DFT results

Cs3Mo2Cl9 (R3m)
functional: r2SCAN+U+rVV10
total magnetic moment per atom: 0.00 μB per atom

ScWCo2B2 (Pmn2_1)
functional: r²SCAN
ΔE_f: -0.35 eV atom⁻¹

Ba2FeSnO6 (P4mm)
functional: r²SCAN
crystallographic density D_x: 6.80 g/cm³
cohesive energy: 5.20 eV atom⁻¹
density of states at the Fermi level: 0.135 per eV per atom

Li2BaSnS4 (I-42m), start: r²SCAN
functional: GW (G0W0 from r2SCAN)
computed energy gap: 4.33 eV
experiment: band gap 3.07 eV (powder)

MnCl2 (Pnma)
functional: r2SCAN+U+rVV10
computed energy gap: 4.03 eV

KLiZrF6 (P-31c)
functional: GGA-PBE
ΔE_f: -3.42 eV atom⁻¹

BaGa2SiSe6 (P1)
functional: HSE
computed direct gap E_g^dir: 3.21 eV
experiment: BaGa2SiSe6 (alloy, R3): band gap 2.88 eV

ScTi4C5 (I4/m)
functional: GGA-PBE
ΔE_f: -0.69 eV atom⁻¹

CoVO(PO4) (C2/c)
functional: r²SCAN
crystallographic density D_x: 4.18 g/cm³
formation energy ΔE_cp relative to the most competing phases: 0 meV atom⁻¹
cohesive energy: 5.60 eV atom⁻¹

Na2Cu2TeO6 (C2/m)
functional: r²SCAN
crystallographic density D_x: 4.88 g/cm³
formation energy ΔE_cp relative to the most competing phases: -12 meV atom⁻¹
cohesive energy: 3.94 eV atom⁻¹

Sm3Y3MoTe2 (P-62m)
functional: r²SCAN
crystallographic density D_x: 6.90 g/cm³
formation energy ΔE_cp relative to the most competing phases: 53 meV atom⁻¹
density of states at the Fermi level: 1.01 per eV per atom

CaAgAl (Pnma)
functional: r²SCAN
ΔE_f: -0.34 eV atom⁻¹

ScAlN2 (R-3m)
functional: HSE
computed direct gap E_g^dir: 3.90 eV
crystallographic density D_x: 4.25 g/cm³
formation energy ΔE_cp relative to the most competing phases: 169 meV atom⁻¹

CsSrMn3As3 (P4/nmm)
functional: r2SCAN+rVV10
total magnetic moment per atom: 0.00 μB per atom

Lu2TaC2 (R-3m)
functional: r2SCAN+rVV10
crystallographic density D_x: 11.74 g/cm³
formation energy ΔE_cp relative to the most competing phases: 12 meV atom⁻¹
cohesive energy: 7.24 eV atom⁻¹
density of states at the Fermi level: 0.49 per eV per atom

tetragonal FeS
functional: r2SCAN+rVV10
crystallographic density D_x: 3.97 g/cm³
formation energy ΔE_cp relative to the most competing phases: -32 meV atom⁻¹
cohesive energy: 4.53 eV atom⁻¹
experiment: density 4.3 g/cm³ (mackinawite, natural mineral, minor Ni, calculated from X-ray cell); FeS (NiAs type, P63/mmc): cohesive energy 4.14 eV per atom